Computed values

MgHfN2 [I4_1/amd]
functional: HSE06 with spin-orbit coupling where it matters, over all directions
CBM effective mass: 0.27 m0

ThFeAsN [P4/nmm], Ga_i defect
functional: r²SCAN
remark: with the framework broken
binding energy of a single interstitial Ga atom: -2.88 eV

SrMgCo(PO4)2 [P-1]
functional: r2SCAN+U
heat of formation: -2.74 eV per atom

(001)-oriented calcium thioaluminate surface [Imma]
functional: r²SCAN
remark: may be polar
γ_surf: 0.89 J/m²

Cu2ZrSn [Fm-3m]
functional: r²SCAN
G: 28 GPa
Young's modulus E: 79 GPa

RuSi26C27 [F-43m]
functional: r²SCAN
G: 194 GPa
Young's modulus E: 452 GPa

Ba2SiSe4 [P21/m]
functional: r2SCAN+rVV10
elongation of the crystal's equilibrium form: 1.05
Wulff shape flatness: 1.12
Wulff area ratio A_{hkl}/A_total for the dominant form: 40 %
Wulff-shape surface energy Σγ_hkl A_hkl/ΣA_hkl: 0.41 J/m²
5 nm particle formation energy: -1.614 eV per atom
sphericity Ψ of the equilibrium particle shape: 0.88

La4Co2Sn5 [Amm2]
functional: r²SCAN
calculated density: 6.68 g/cc
E_hull (compound itself excluded from the hull): 170 meV per atom
cohesive energy (E_coh): 4.32 eV per atom
density of states at the Fermi energy: 0.59 per eV per atom

MgScAlO4 [R3m]
functional: derived from HSE06, and from the study of self-trapping (r2SCAN, with the carrier's self-interaction removed), with any spin-orbit correction
calculated energy gap, corrected for any spin-orbit coupling, minus the depth of the self-trapped hole (STH) state measured from the VBM: 3.93 eV

PdSnS [P2_13]
functional: r²SCAN
magnetization M: 0.00 μ_B/atom

Mg2HgSe3 [Cc]
functional: r2SCAN+rVV10
bulk modulus B0: 51 GPa

Sc4PdTe [Pnma]
functional: r²SCAN
calculated E_gap: 0.00 eV

Bi24V2O41 [P222], Co_Bi defect
functional: the study of a defect (r2SCAN, against HSE06's band edges)
defect formation energy (DFE) with EF at the center of the band gap, under defect-favoring growth conditions: 0.54 eV

(111)-oriented Ni20Sn3B6 surface [Fm-3m]
functional: r²SCAN
r²SCAN ΔE_ads(H): -0.81 eV

tristrontium aluminate [P2_1/c]
functional: G₀W₀@r2SCAN
calculated G0W0 band gap: 6.63 eV
observed: Sr3Al2O6 (Pa-3): band gap 6.3 eV

Na2ZnGe2S6 [Cc]
functional: HSE06
calculated direct band gap: 3.49 eV
observed: band gap 3.25 eV

(201)-oriented Ca4Ni3C4N surface [C2/m]
functional: RPBE
adsorption energy of atomic hydrogen at the GGA-RPBE level: -0.838 eV
RPBE adsorption energy of CO: -1.31 eV
ΔE(*H) − ΔE(*CO) (GGA-RPBE): 0.47 eV

RbLa20Ag3S32 [I-4]
functional: r2SCANh
mean atomic volume: 24.1 A^3/atom

VO2(B) [C2/m]
functional: r2SCAN+U
G: 63 GPa
Young's modulus E: 169 GPa

TiW2O8 [P-3m1]
functional: G0W0 with spin-orbit coupling
calculated E_gap: 4.32 eV

OsS2 [Pnnm]
functional: r²SCAN
calculated density: 9.06 g/cc
E_hull (compound itself excluded from the hull): 27 meV per atom
cohesive energy (E_coh): 5.15 eV per atom
observed: OsS2 (Pa-3): cohesive energy 5.11 eV per atom (heats of formation); OsS2 (cubic, Pa-3): density 9.47 g/cm³

CaB2C2 [I4/mcm]
functional: r²SCAN
calculated density: 2.70 g/cc
E_hull (compound itself excluded from the hull): -71 meV per atom
cohesive energy (E_coh): 6.37 eV per atom

MnFe3Al2 [Cmmm]
functional: r²SCAN
calculated density: 6.04 g/cc
E_hull (compound itself excluded from the hull): 66 meV per atom
cohesive energy (E_coh): 4.23 eV per atom
density of states at the Fermi energy: 0.47 per eV per atom

Ta6MoFe [I4/mmm]
functional: r²SCAN
elongation of the crystal's equilibrium form: 1
Wulff shape flatness: 1.02
Wulff-shape surface energy Σγ_hkl A_hkl/ΣA_hkl: 2.825 J/m²
5 nm particle formation energy: 0.318 eV per atom
sphericity Ψ of the equilibrium particle shape: 0.96

Tb(SeO3)Cl [Pnma], (010) surface
functional: band alignment (HSE06, as a correction to r2SCAN)
remark: about 0.4 eV more on a face of like energy; 4f levels left out
HSE06 valence band offset (hole barrier) from cubic SiC: 1.80 eV

NbON [I41md]
functional: HSE06
calculated E_gap: 2.07 eV
observed: NbON (P21/c): band gap 2.1 eV (film)

BiSb3O4Br4 [Amm2]
functional: r2SCAN+rVV10
vacuum level offset ΔE_vac between the two sides of an isolated layer: 0.34 eV

MgTaN2 [R-3m], V_N^0 defect, N-rich
functional: r²SCAN
defect formation enthalpy ΔHf: 3.23 eV

Fe2Co3Al [P-3m1]
functional: r2SCAN, from the Fermi surface
directionally averaged Drude plasma energy: 5.54 eV

CdZnSi2As4 [I-4]
functional: r²SCAN
calculated density: 4.89 g/cc
E_hull (compound itself excluded from the hull): 11 meV per atom
cohesive energy (E_coh): 3.14 eV per atom

(100)-oriented MgZrN2 surface [I4_1/amd]
functional: r2SCAN+rVV10
VBM depth below vacuum: 4.18 eV

CsYSe4 [P4/nbm]
functional: HSE06
calculated E_gap: 1.28 eV